DFT results

CoMnO3 (R-3), start: HSE06; G0W0@HSE06; HSE06+G0W0 band gap 2.35 eV; smallest same-spin direct gap from G0W0 on top of HSE06 2.39 eV; energy separation between spin-up and spin-down conduction band minima from one-shot GW on HSE06 0.49 eV; VBM exchange splitting ΔE<sub>ex</sub> (G₀W₀/HSE06) 0.93 eV
ScIr<sub>4</sub>InAs (P4/mmm, no. 123); r2SCAN meta-GGA; mean atomic volume 16.3 A^3/atom
ThCr2Si2-type SrCo<sub>2</sub>Si<sub>2</sub>; DFT (PBEsol); mean atomic volume 15.9 A^3/atom
Rb<sub>2</sub>O<sub>2</sub> (Immm, no. 71); DD-r2SCANH with spin-orbit coupling; calculated E<sub>gap</sub> 5.58 eV
CsFeF<sub>3</sub> (P6<sub>3</sub>/mmc, no. 194); DFT (PBE); total magnetic moment per atom 0.80 μB/atom [lab value: CsFeF3 (6H, P63/mmc): saturation moment per atom = 0.262 μB]
TcBe2 (P63/mmc), ion: Be, by: vacancy, directions: 1; r2SCAN (on a learned potential's structures, which DFT didn't relax again where its forces were small, with any size correction from that potential's own relaxations); Be vacancy migration barrier 1.03 eV
BaBeC<sub>3</sub> (P4/nmm, no. 129); r2SCAN+rVV10; formation energy from the elements 0.02 eV/atom
MnNb<sub>2</sub>S<sub>4</sub> (Cc, no. 9); r2SCAN+rVV10; total magnetic moment per atom 0.00 μB/atom
Fe<sub>5</sub>Nb<sub>2</sub>O<sub>12</sub> (P1, no. 1); r2SCAN+U (remark: the magnetic order is undecided); maximum on-site magnetic moment 3.93 μB; magnetisation μ<sub>0M</sub> 0.77 T; magnetic energy difference ΔE = E<sub>other</sub> − E<sub>FM</sub> (lowest-energy other order) -81 meV per magnetic atom
CdPd3S4 (Pm-3n); r2SCAN meta-GGA; ρ 6.37 g/cm³; formation energy ΔE<sub>cp</sub> relative to the most competing phases 118 meV atom⁻¹; cohesive energy (E<sub>coh</sub>) 3.58 eV/atom; Fermi-level density of states 0.07 per eV per atom
Cs<sub>2</sub>HgSe<sub>2</sub> (Pbam, no. 55); DFT (PBE); ρ 4.75 g/cm³; formation energy ΔE<sub>cp</sub> relative to the most competing phases -68 meV atom⁻¹; cohesive energy (E<sub>coh</sub>) 2.27 eV/atom
Ca<sub>2</sub>MnAlO<sub>5</sub> (Pnma, no. 62); r2SCAN+U; ρ 3.73 g/cm³; formation energy ΔE<sub>cp</sub> relative to the most competing phases 2 meV atom⁻¹; Fermi-level density of states 0.05 per eV per atom
YOs<sub>4</sub>B<sub>4</sub> (P4<sub>2</sub>/n, no. 86); DFT (PBE); ρ 12.97 g/cm³; formation energy ΔE<sub>cp</sub> relative to the most competing phases 11 meV atom⁻¹; cohesive energy (E<sub>coh</sub>) 7.36 eV/atom; Fermi-level density of states 0.82 per eV per atom
Li<sub>4</sub>SrAs<sub>2</sub> (R-3m, no. 166); r2SCAN meta-GGA; ρ 3.28 g/cm³; formation energy ΔE<sub>cp</sub> relative to the most competing phases -12 meV atom⁻¹; cohesive energy (E<sub>coh</sub>) 2.98 eV/atom
CsTl<sub>2</sub>GaF<sub>6</sub> (P2<sub>1</sub>/m, no. 11); HSE06 hybrid DFT; calculated E<sub>gap</sub> 5.51 eV
TlBiSe2 (P63/mmc); r2SCAN+rVV10; formation energy ΔE<sub>cp</sub> relative to the most competing phases -57 meV atom⁻¹
AgInOCl2 (Pmmn); r2SCAN+rVV10; ρ 5.13 g/cm³; formation energy ΔE<sub>cp</sub> relative to the most competing phases 17 meV atom⁻¹; cohesive energy (E<sub>coh</sub>) 3.54 eV/atom
wurtzite CdS (P6<sub>3</sub>mc, no. 186); r2SCANh; calculated smallest direct band-gap energy E<sub>g</sub>,dir 2.22 eV; ρ 4.74 g/cm³; formation energy ΔE<sub>cp</sub> relative to the most competing phases -434 meV atom⁻¹ [lab value: band gap = 2.42 eV, density = 4.819 g/cm³ (greenockite)]
LaAc<sub>3</sub>Fe<sub>4</sub>O<sub>12</sub> (Im-3, no. 204); r2SCAN+U; formation energy from the elements -2.83 eV/atom
NaGeCl<sub>3</sub> (P2<sub>1</sub>2<sub>1</sub>2<sub>1</sub>, no. 19); r2SCAN+rVV10; total magnetic moment per atom 0.00 μB/atom
Ca<sub>3</sub>Er<sub>4</sub>Rh<sub>2</sub>Po<sub>2</sub> (Imm2, no. 44); r2SCAN meta-GGA; ρ 7.55 g/cm³; formation energy ΔE<sub>cp</sub> relative to the most competing phases 190 meV atom⁻¹; Fermi-level density of states 0.61 per eV per atom
LiCa3VO5 (C2); r2SCAN+U (remark: the magnetic order is undecided); maximum on-site magnetic moment 1.53 μB; magnetisation μ<sub>0M</sub> 0.19 T; magnetic energy difference ΔE = E<sub>other</sub> − E<sub>FM</sub> (lowest-energy other order) 0.0 meV per magnetic atom
BaBiF6 (C2); derived from G0W0@HSE06; G0W0 correction to the HSE06 band gap 1.83 eV
LiTl<sub>3</sub>Cl<sub>6</sub> (Fm-3m, no. 225); rev-vdW-DF2; total magnetic moment per atom 0.00 μB/atom
ZnPN (Cc, no. 9); HSEsol; calculated E<sub>gap</sub> 3.00 eV
Li7Si2O6(AsO4) (C2); r2SCAN meta-GGA; calculated E<sub>gap</sub> 5.38 eV
Co<sub>2</sub>PdS<sub>3</sub> (P4<sub>2</sub>/mmc, no. 131); r2SCAN+rVV10; maximum on-site magnetic moment 2.09 μB; magnetisation μ<sub>0M</sub> 0.00 T; magnetic energy difference ΔE = E<sub>other</sub> − E<sub>FM</sub> (lowest-energy other order) -176 meV per magnetic atom
Be3N2 (R-3m); r2SCAN meta-GGA; ρ 2.32 g/cm³; cohesive energy (E<sub>coh</sub>) 5.24 eV/atom [lab value: Be3N2 (α, cubic, Ia-3): density = 2.71 g/cm³ (theoretical)]
Eu<sub>2</sub>SBr<sub>2</sub> (P-3m1, no. 164); r2SCAN+U; E(trivalent) − E(divalent) 1.71 eV per ion; volume reduction of the trivalent state relative to the divalent state 12.7 %
Cs<sub>3</sub>OI (P6<sub>3</sub>/mmc, no. 194); DFT (PBE); formation energy from the elements -1.27 eV/atom
FeOCl-type ZrNBr; r2SCAN meta-GGA; mean atomic volume 22.4 A^3/atom [lab value: volume = 21.37 Å³/atom (diffraction)]
Rb<sub>2</sub>Pt<sub>3</sub>O<sub>8</sub> (Pmma, no. 51); r2SCAN+rVV10; ρ 7.09 g/cm³; formation energy ΔE<sub>cp</sub> relative to the most competing phases 18 meV atom⁻¹; cohesive energy (E<sub>coh</sub>) 4.19 eV/atom